Calculated properties

SnPtS4 (P2/m, No. 10), +2% biaxial (100) strain at constant perpendicular cell length by GW (G0W0@PBE) → calculated Eg 1.48 eV
AsSb3Se3Te3, freestanding sheet by GGA-PBEsol (remark: doubtful) → electron affinity 4.77 eV
WSTe, freestanding sheet by GGA-PBEsol (remark: doubtful) → ionization potential (IP) 4.40 eV
Pb3ZrHf2O9 (Pm, No. 6) by MACE-MPA-0 (machine-learned potential) → V/N 14.8 Å³ per atom
ScTaO4 (P-4m2, No. 115) by MACE-MPA-0 (machine-learned potential) → V/N 10.8 Å³ per atom
Li2Cr3TeO8 (R-3m, No. 166), under biaxial strain of +0.75% in the (10-10) plane by PET-OMat-S (machine-learned potential) → ΔE vs. the undeformed cell 0.868 meV/atom, direction-averaged in-plane stress σip (positive for tension) 1.677 GPa
La2MnAlO6 (P4/mmm, No. 123), under 8 GPa by GGA-PBEsol → density of states within about 0.2 eV of the Fermi energy 0.246 states/eV per atom, highest spin moment of any atom 2.908 μ_B
Ge2N2O (Cmc21, No. 36) by GGA-PBE (remark: without LO-TO splitting) → highest Γ-point phonon frequency 858 1/cm
Cu2NiAl (Fm-3m, No. 225) by r²SCAN+rVV10 (remark: without LO-TO splitting) → highest Γ-point phonon frequency 321 1/cm
Ge2SeTe, freestanding sheet, +1.5% in-plane biaxial strain by DFT-LDA → electron affinity 3.99 eV
B4N3As (P-6m2, No. 187), same cell size and shape as B4N3P by rev-vdW-DF2 → calculated Eg 0.22 eV
Hg8Se2Te3S3 (Pm, No. 6) by Stillinger-Weber (force field) (remark: without LO-TO splitting) → highest Γ-point phonon frequency 333 1/cm
SnSiO4 (Cmmm, No. 65) by GGA-PBE → calculated direct gap Eg,dir 2.167 eV
TlAlO2 (Fd-3m, No. 227) by PET-OMAD-S (machine-learned potential) → V/N 16.0 Å³ per atom [lab value: TlAlO2 (R-3m): volume 14.90 Å³/atom (diffraction)]
SnZnO2 (P4mm, No. 99), under 4.5 GPa by r²SCAN+rVV10 → CBM effective mass 0.41 m₀
Ge2As2Te5 (P-3m1, No. 164) by GW (G0W0@PBE) (remark: doubtful: the k-points may have missed a band edge, or a crossing of bands) → calculated Eg 0.36 eV
TiSiO4 (P-3m1, No. 164) by GGA-PBEsol → hole conductivity effective mass (directional harmonic mean) 1.141 m₀
TaNb5Mo6Al4 (C2, No. 5), under biaxial strain of +1.2% in the (001) plane by SevenNet-l3i5 (machine-learned potential) → ΔE vs. the undeformed cell 5.246 meV/atom, direction-averaged in-plane stress σip (positive for tension) 4.188 GPa
In2GaAs2Sb (P-3m1), -2.4% biaxial strain in the (0001) plane, other dimensions held by r2SCAN meta-GGA (remark: doubtful) → ΔE vs. the undeformed cell 13.53 meV/atom
SnWS2Se2 (P2/m, No. 10) by rev-vdW-DF2 → V/N 22.5 Å³ per atom
In3GaPAs3 (Pm, No. 6), under biaxial strain of -1.2% in the (100) plane by GGA-PBEsol → longest In–X distance (X = first-shell neighbor) 2.631 Å, out-of-plane strain normal to (100) 1.266 %
Ge3Si3N8 (R-3m), +3.6% uniaxial strain along [1-100] by GGA-PBEsol → a 5.796 Å, lattice parameter c 13.79 Å, mass per unit volume 5.262 g/cm3, mean NN distance 1.849 Å, shortest N–neighbor distance in the first coordination shell 1.777 Å, longest N–X distance (X = first-shell neighbor) 2.031 Å
cubic BaTiO3 (Pm-3m, No. 221), +2% [001] uniaxial strain, lateral dimensions fixed by rigid-ion Morse (force field) → ΔE vs. the undeformed cell 3.404 meV/atom, uniaxial tensile stress (negative in compression) 4.121 GPa
WMoSe4 (P-6m2, No. 187) by GW (G0W0@PBE) (remark: doubtful) → calculated Eg 0.94 eV [lab value: Mo0.5W0.5Se2 (monolayer, P63/mmc): optical gap 1.65 eV (monolayer, 12 K, photoluminescence)]
α-quartz SiO2, +2% biaxial (0001) strain at constant perpendicular cell length by BKS (force field) (remark: without LO-TO splitting) → highest Γ-point phonon frequency 1227 1/cm [lab value: unstrained SiO2 (P3221): highest zone-centre phonon 1157 cm⁻¹ (1.5 K, infrared reflectivity fit)]
La2In (P63/mmc, No. 194), under biaxial strain of +1% in the (0001) plane by r2SCAN meta-GGA → V/N 33.3 Å³ per atom
SrAl2SnO6 (R32, No. 155) by DFT-LDA (remark: doubtful: it includes the strain energy of another functional's geometry) → formation energy -2.82 eV per atom
GeSiO4 (Cmmm, No. 65) by DFT-LDA → εs 11.5
Ge3Sc2Se3Te3 (C2/m, No. 12), uniaxially strained by +1.6% along [001] by GGA-PBE → longest Sc–X distance (X = first-shell neighbor) 3.060 Å, average Poisson strain -0.448 %
Na6LiAgS4 (C2/m, No. 12), under biaxial strain of -2% in the (010) plane by PET-OMat-S (machine-learned potential) → V/N 23.0 Å³ per atom
Eu2Ir3Pb5 (Cmc21, No. 36) by PBE+U → highest spin moment of any atom 6.740 μ_B
GeSiN2O (P21, No. 4), +1.5% biaxial (100) strain at constant perpendicular cell length by HSE06@PBE → calculated direct gap Eg,dir 4.874 eV